According to revPBE, Al3PAs2 (P3m1) (+1.2% equibiaxial strain in (0001)) has a theoretical band gap of 1.60 eV. According to GGA-PBEsol, ferroelectric lithium niobate ((10-10)-plane biaxial strain: -1.5%, cell clamped out of plane) has an energy relative to the unstrained cell of 5.034 meV/atom and a mean in-plane stress, positive in tension of -4.689 GPa. At the GGA-PBE level, InCuTa2O6 (R32) (remark: doubtful: it includes the strain energy of another functional's geometry) shows a formation energy of -1.94 eV/atom. According to rev-vdW-DF2, CrWP2Cl2 (P-6m2) has a lattice constant a of 2.959 Å, a lattice constant c of 12.88 Å, a density of 6.269 g/cm³ and a mean distance to the nearest neighbour of 2.443 Å. At the LDA level, lead aluminum sulfide (PbAl2S4) (Cccm) (+1% equibiaxial strain in (001)) shows a theoretical band gap of 2.38 eV. At the GGA-PBE level, manganese nickel tin germanide (Mn5NiSnGe) (Amm2) shows a longest distance from Ni to its first shell of neighbours of 2.808 Å. According to LDA, Ga3AsP2O12 (C2) (+0.8% biaxial strain in the (001) plane) has a theoretical band gap of 3.69 eV. At the PET-MAD-S 1.6 (machine-learned potential) level, rubidium lead cadmium fluoride (Rb2PbCdF6) (P4/mmm) shows a volume of 19.7 Å³/atom. According to PBE+U, lanthanum chromite (Pnma) has a lattice constant a of 5.599 Å, a lattice constant b of 7.877 Å and a lattice constant c of 5.562 Å. As measured, it has a = 3.88 Å (perovskite, on the paper's own axes). According to B3LYP, SiGe (Pmma) has a theoretical band gap of 1.61 eV. In experiments on Si0.5Ge0.5 (alloy, amorphous), the optical gap is 1.43 eV (film, hydrogenated a-Si,Ge:H, about 50 at.% Ge, magnetron sputtered, Tauc plot). According to r²SCAN, SnSi5C6 (C2) (+1.6% equibiaxial strain in (100)) has a lattice constant a of 9.948 Å, a lattice constant b of 4.540 Å, a lattice constant c of 6.420 Å, a density of 4.005 g/cm³, a mean distance to the nearest neighbour of 1.915 Å and a shortest distance from C to its first shell of neighbours of 1.888 Å. According to GGA-PBE, In3Au2CuSn6 (P-3m1) (on the lattice of Pd3Au2CuSn6) has a density of states within about 0.4 eV of the Fermi level of 0.369 states/eV per atom. According to SevenNet-0 (machine-learned potential), zirconium tungsten molybdenum nitride (ZrW2MoN4) (P2/m) has a lowest optical phonon at the zone centre (negative if imaginary) of -103.2 cm⁻¹. At the PBE+D4 level, LuPO4 (P6222) shows a volume of 13.8 Å³/atom. Measurements on LuPO4 (I41/amd) find a volume of 11.45 Å³/atom (diffraction). According to vdW-DF-cx, Nb (Im-3m) has a volume of 17.8 Å³/atom. Experiment gives it a volume of 17.98 Å³/atom (diffraction). At the PET-OMat-S (machine-learned potential) level, KCrF3 (C2/m) (-1.6% biaxial strain in the (001) plane) shows a volume of 15.2 Å³/atom. As measured, unstrained KCrF3 (C2/m) has a volume of 14.55 Å³/atom (diffraction). At the vdW-DF-cx level, P-gold(I) bromide (uniaxially strained by -1.5% along [100]) shows an energy relative to the unstrained cell of 0.076 meV/atom and a uniaxial stress, positive in tension of -0.065 GPa. At the GGA-PBEsol level, intermetallic CaMg2 (P63/mmc) (remark: doubtful: the k-mesh, or the interpolation on it, may be too coarse) shows a lattice constant a of 6.228 Å and a lattice constant c of 9.861 Å. Experimentally, CaMg2 (P63/mmc) has a = 6.271, c = 10.17 Å. According to GGA-PBEsol, K6MnO4 (P63mc) has a volume of 18.5 Å³/atom. At the GGA-PBE level, Ba2Li2PAs (Pmm2) shows a lattice constant a of 4.489 Å, a lattice constant b of 4.575 Å, a lattice constant c of 7.774 Å, a density of 4.103 g/cm³ and a mean distance to the nearest neighbour of 2.850 Å. According to PET-OMat-S (machine-learned potential), orthorhombic PtSi (Pnma) (-4.5% biaxial strain in the (001) plane, other dimensions held) has an energy relative to the unstrained cell of 88.48 meV/atom and a mean in-plane stress, positive in tension of -22.85 GPa. At the WC level, neodymium rhodium arsenide (NdRh2As2) (P4/nmm) shows a theoretical band gap of 0.00 eV. According to PBE+U, Mn3Cs2SiF12 (R-3m) has a formation energy of -3.19 eV/atom. At the GGA-PBEsol level, hafnium carbide (P63mc) (remark: doubtful) shows a mean electronic relative permittivity of 14.58. According to MACE-MPA-0 (machine-learned potential), intermetallic Ni4AuCuSn2 (R-3m) has a bulk modulus of 154 GPa. At the GGA-PBE level, intermetallic Ag2Cu3InSn2 (Pm) (uniaxially strained by -1% along [010]) shows a volume of 18.7 Å³/atom. At the PET-OMat-S (machine-learned potential) level, niobium molybdenum silicide (Nb2MoSi6) (Immm) shows a lowest optical phonon at the zone centre (negative if imaginary) of 181.2 cm⁻¹. According to GGA-PBE, Sr2SnTiO6 (I4/m) has a volume of 12.9 Å³/atom. At the MACE-MPA-0 (machine-learned potential) level, In2TeS (Ima2) (uniaxially strained by +2% along [100]) (remark: doubtful: it relaxed to a cell whose proportions differ from the given one's by over 8%) shows a volume of 32.5 Å³/atom. According to PET-OMAD-S (machine-learned potential), Li2CuS2 (P-4m2) (P-4m2 order with 100% unlike pairs) has an energy relative to the P-4m2 order with 67% unlike pairs of 50.16 meV/atom. At the r2SCAN+D3(BJ) level, an ultrathin sheet of BiSbSeTe2 shows a hole mass (harmonic mean over directions) of 0.303 m_e. At the GGA-PBEsol level, cristobalite-type boron phosphate shows an elastic constant C33 of 167.5 GPa, an elastic constant C44 of 73.90 GPa, a Poisson's ratio (Hill average) of 0.136, a longitudinal speed of sound in a polycrystal of 7.176 km/s, a transverse speed of sound in a polycrystal of 4.657 km/s and an elastic Debye temperature of 701.4 K.